Simulation summary

N2SnTi3 (space group P63/mmc, hexagonal) | r2SCAN+DMFT at 600 K with no U on the anions | ratio of DMFT to DFT optical spectral weight up to 0.5 eV 98 % | visible light transmittance of a 10 nm metal film (DMFT) 29 % | solar-weighted absorptance of a smooth, flat surface from dynamical mean-field theory 36.7 % | DMFT-calculated linear absorption coefficient for 5000 nm light 35.5 per μm | DMFT-calculated reflectivity R at λ = 5000 nm 90 % | Eg from paramagnetic DMFT optics 0.0 eV
CaIr2O6 (space group P-31m, trigonal) | r2SCAN+DMFT at 600 K with no U on the anions (remark: as a metal, which may be false) | ratio of DMFT to DFT optical spectral weight up to 0.5 eV 104 % | visible light transmittance of a 10 nm film (DMFT) 83 % | solar absorptance αs of the smooth metallic surface (DMFT) 70 % | DMFT-calculated linear absorption coefficient for 633 nm light 6.0 per μm | DMFT-calculated reflectivity R at λ = 633 nm 8 % | Eg from paramagnetic DMFT optics 0.0 eV
NTaTi (space group P3m1, trigonal) | r2SCAN+DMFT at 600 K with no U on the anions | ratio of DMFT to DFT optical spectral weight up to 0.5 eV 80 % | solar-weighted absorptance of a smooth, flat surface from dynamical mean-field theory 45 % | DMFT-calculated reflectivity R at λ = 5000 nm 84 % | Eg from paramagnetic DMFT optics 0.0 eV
N4ScTi5 (space group C2/m, monoclinic) | r2SCAN+DMFT at 600 K with no U on the anions | ratio of DMFT to DFT optical spectral weight up to 0.5 eV 97 % | visible light transmittance of a 10 nm film (DMFT) 30.1 % | solar absorptance αs of the smooth metallic surface (DMFT) 46 % | DMFT-calculated linear absorption coefficient for 633 nm light 59.7 per μm | DMFT-calculated reflectivity R at λ = 633 nm 52 % | Eg from paramagnetic DMFT optics 0.0 eV
CaO6Ru2 (space group P-31m, trigonal) | r2SCAN+DMFT at 600 K with no U on the anions (remark: as a metal, which may be false) | ratio of DMFT to DFT optical spectral weight up to 0.5 eV 113 % | visible light transmittance of a 10 nm film (DMFT) 75.1 % | solar absorptance αs of the smooth metallic surface (DMFT) 66 % | DMFT-calculated linear absorption coefficient for 633 nm light 8.1 per μm | DMFT-calculated reflectivity R at λ = 633 nm 12 % | Eg from paramagnetic DMFT optics 0.0 eV
IrMgO4 (space group P21/c, monoclinic) | r2SCAN+DMFT at 600 K with no U on the anions | ratio of DMFT to DFT optical spectral weight up to 0.5 eV 96 % | visible light transmittance of a 10 nm film (DMFT) 44.7 % | solar absorptance αs of the smooth metallic surface (DMFT) 59 % | DMFT-calculated linear absorption coefficient for 633 nm light 36.6 per μm | DMFT-calculated reflectivity R at λ = 633 nm 38 % | Eg from paramagnetic DMFT optics 0.0 eV
N5Sc4Ti (space group I4/mmm, tetragonal) | r2SCAN+DMFT at 600 K with no U on the anions | ratio of DMFT to DFT optical spectral weight up to 0.5 eV 107 % | visible light transmittance of a 10 nm film (DMFT) 67.4 % | solar absorptance αs of the smooth metallic surface (DMFT) 64 % | DMFT-calculated linear absorption coefficient for 633 nm light 7.5 per μm | DMFT-calculated reflectivity R at λ = 633 nm 18 % | Eg from paramagnetic DMFT optics 0.0 eV
O5Ti3 (space group C2/m, monoclinic) | r2SCAN+DMFT at 600 K with no U on the anions | ratio of DMFT to DFT optical spectral weight up to 0.5 eV 53 % | visible light transmittance of a 10 nm metal film (DMFT) 86 % | solar-weighted absorptance of a smooth, flat surface from dynamical mean-field theory 76.7 % | DMFT-calculated linear absorption coefficient for 5000 nm light 8.6 per μm | DMFT-calculated reflectivity R at λ = 5000 nm 60 % | Eg from paramagnetic DMFT optics 0.0 eV; vs observed: band gap 0.14 eV
monoclinic O3V2 | r2SCAN+DMFT at 600 K with no U on the anions (remark: as a metal, which may be false) | ratio of DMFT to DFT optical spectral weight up to 0.5 eV 55 % | visible light transmittance of a 10 nm metal film (DMFT) 71 % | solar absorptance αs of the smooth metallic surface (DMFT) 65 % | DMFT-calculated linear absorption coefficient for 633 nm light 21.9 per μm | DMFT-calculated reflectivity R at λ = 633 nm 20 % | calculated paramagnetic bandgap Eg in the dynamical mean-field theory optics calculation 0.0 eV; vs observed: band gap 0.6 eV (at an unstated temperature)
N2Ti3Zn (space group P63/mmc, hexagonal) | r2SCAN+DMFT at 600 K with no U on the anions | ratio of DMFT to DFT optical spectral weight up to 0.5 eV 97 % | visible light transmittance of a 10 nm metal film (DMFT) 24 % | solar-weighted absorptance of a smooth, flat surface from dynamical mean-field theory 40.9 % | DMFT-calculated linear absorption coefficient for 5000 nm light 25.6 per μm | DMFT-calculated reflectivity R at λ = 5000 nm 83 % | Eg from paramagnetic DMFT optics 0.0 eV
HfTiN2 (space group P4/mmm) | r2SCAN+DMFT at 600 K with no U on the anions | ratio of DMFT to DFT optical spectral weight up to 0.5 eV 89 % | visible light transmittance of a 10 nm metal film (DMFT) 67 % | solar-weighted absorptance of a smooth, flat surface from dynamical mean-field theory 24.3 % | DMFT-calculated linear absorption coefficient for 5000 nm light 73.6 per μm | DMFT-calculated reflectivity R at λ = 5000 nm 97 % | Eg from paramagnetic DMFT optics 0.0 eV